Calculated properties

Compound	Symmetry	Case	Functional	Remark	Result	experiment
intermetallic PtCuAl4	I422	-	MACE-MPA-0 (machine-learned potential)	-	formation energy from the elements -0.5 eV/atom	-
hafnium zirconium tantalum oxide (HfZrTa2O8)	P-4m2	-	r2SCAN	doubtful	electronic density of states near the Fermi level (within about 0.4 eV) 0.539 states/eV per atom	-
lead titanium bromide (PbTiBr6)	-	free-standing 2D crystal, +0.8% uniaxial strain along the shortest lattice vector	PBE	-	electron affinity 5.1 eV	-
InBP2	P-4m2	-	r2SCAN	-	compression modulus 101 GPa	-
cobalt nickel silicide (CoNi4Si10)	I4/mmm	(001) biaxial strain, ε = -1%	PBE	-	atomic volume 13 Å^3/atom	-
GaAl3N4	P-43m	-	PBEsol	-	computed lowest direct bandgap 3.322 eV	Al0.75Ga0.25N (alloy, wurtzite, P63mc): band gap = 5.25 eV (film, 300 K, deep-UV photoluminescence)
indium gallium telluride (InGaTe2)	I222	(001) biaxial strain, ε = -3%	PBE	without LO-TO splitting	ω_max(Γ) 201 cm⁻¹	-
Ga2 I1 P1	P3m1	-	PET-OMat-S (machine-learned potential)	doubtful: it includes the strain energy of another functional's geometry	formation energy from the elements -0.2 eV/atom	-
C1 Si3	P3m1	-	PET-MAD-S 1.6 (machine-learned potential)	-	shear modulus (VRH average) 72.48 GPa; modulus of elasticity (Hill average) 179.5 GPa; C11 175.0 GPa; C12 49.58 GPa; C13 74.53 GPa; C33 339.8 GPa	-
BaZrO2Se	P4/mmm	-	r2SCAN	-	atomic volume 20 Å^3/atom	-
O6 Pb1 Sn1 Sr1 Zr1	Pm	cell parameters taken from SrPbZrTiO6	PBE	-	average nearest-neighbor distance 2.136 angstrom; average distance from the Sn site to its 5 nearest neighbors 2.030 angstrom	-
intermetallic Mo3Fe3Al2	R-3m	-	MACE-MPA-0 (machine-learned potential)	-	C44 47.02 GPa; isotropic Poisson ratio (VRH) 0.384; aggregate compressional wave velocity V_P 5.585 km s⁻¹; shear sound speed (polycrystalline) 2.420 km s⁻¹; Debye temperature (elastic) 342.2 K	-
alpha-vanadium pentoxide	-	(100) biaxial strain, ε = +1.5%	PBE	-	electron effective mass 3.28 m0	-
anatase titanium dioxide	I41/amd	biaxially strained by +3% in the (100) plane, cell otherwise fixed	GFN1-xTB (tight binding)	doubtful	harmonic mean of the directional hole effective masses 1.210 m0	unstrained TiO2 (anatase, I41/amd): hole mass = 0.8 m_e
intermetallic AuCuSn2	P-6m2	-	PET-OMat-S (machine-learned potential)	-	compression modulus 71 GPa	-
S3 Te1 Zn4	Cm	-	AM05	-	computed lowest direct bandgap 0.957 eV	-
Cd3 S1 Se1 Te1	P3m1	-	MACE-MPA-0 (machine-learned potential)	-	shear modulus (VRH average) 13.55 GPa; modulus of elasticity (Hill average) 36.47 GPa; C11 61.19 GPa; C12 28.99 GPa; C13 26.50 GPa; C33 69.23 GPa	-
intermetallic ScFe6Ga6	Immm	-	LDA	-	theoretical density 7.983 g/cm^3; average nearest-neighbor distance 2.466 angstrom; cell parameter a 4.868 angstrom; length of lattice vector b 8.145 angstrom; c-axis lattice parameter 8.376 angstrom; average distance from the Sc site to its 20 nearest neighbors 3.015 angstrom	a = 5.009, b = 8.431, c = 8.613 Å (diffraction, on the paper's own axes)
chromium molybdenum nitride (CrMo7N8)	P3m1	-	PBEsol	-	electronic density of states near the Fermi level (within about 0.4 eV) 0.443 states/eV per atom	-
hcp manganese	P63/mmc	-	PBE	-	theoretical density 8.526 g/cm^3; average nearest-neighbor distance 2.467 angstrom; cell parameter a 2.480 angstrom; c-axis lattice parameter 4.019 angstrom; average distance from the Mn site to its 12 nearest neighbors 2.473 angstrom	Mn (body-centred cubic): density = 7.43 g/cm³
scandium aluminum nitride (ScAlN2)	P3m1	at 16 GPa	PBE	-	orientationally averaged electronic relative permittivity ε_r,∞ 6.143	-
Cu15Al4	P4/mmm	+3% biaxial strain in the (001) plane	r2SCAN	-	computed band gap 0.0 eV	-
L10 NiMn	-	-	PBE	-	wavenumber of the lowest-lying optical phonon at the Brillouin zone centre (negative if imaginary) 238.2 cm⁻¹	-
rhodium aluminide (RhAl)	Pm-3m	cell parameters taken from NiAl	revPBE	-	electronic density of states near the Fermi level (within about 0.2 eV) 0.202 states/eV per atom; Fermi velocity averaged over the Fermi surface 6.800 10⁵ m/s	-